Computed values

Formula	Space group	Case	Theory	Remark	Result	observed
strontium metatantalate	P4/mmm, #123	-	DFT (PBEsol)	-	ΔHf -3.07 eV per atom	-
Zr3VCN	Imm2	on the lattice of Ti3VCN	MACE-MPA-0 (machine-learned potential)	-	lowest zone-centre optic mode frequency (negative when imaginary) 172.8 cm-1	-
CaAg2Te2	P-3m1, #164	-	WC	-	calculated VBM–CBM gap 0.78 eV	-
BaSrI2Cl2	R3m, #160	-	HSE06 hybrid DFT	doubtful	conduction-band effective mass 0.75 m0	-
CsRbCa2Sb2	P4mm, #99	-	HSE06 hybrid DFT	doubtful	harmonic mean of the directional hole effective masses 2.243 m0	-
HfWSi2C4	P3m1, #156	-	r2SCAN meta-GGA	-	ΔHf 0.01 eV per atom	-
LuCo3B2	P6/mmm	-	revTPSS	-	mean atomic volume 10.0 Å^3/atom	volume = 10.77 Å³/atom (diffraction)
ZrSi7	Fm-3m, #225	-	PET-MAD-S 1.6 (machine-learned potential)	-	ΔHf 0.32 eV per atom	-
CdSiGeO5	C2/c, #15	-	HSE06 hybrid DFT	-	avg. NN distance at the Si site (6 neighbors) 1.797 Å	-
Ba2RuCdO6	C2/m, #12	-	PBEsol+SOC	-	net spin moment 0.20 μ_B/atom	-
RuCuP	F-43m, #216	keeping the RuPdP lattice	DFT (PBEsol)	-	λe-ph 0.478; electronic mean free path at T = 300 K 5.241 nm	-
BeCdSe2	Cm, #8	-	PET-OMat-S (machine-learned potential)	without LO-TO splitting	ω_max(Γ) 484 cm-1	-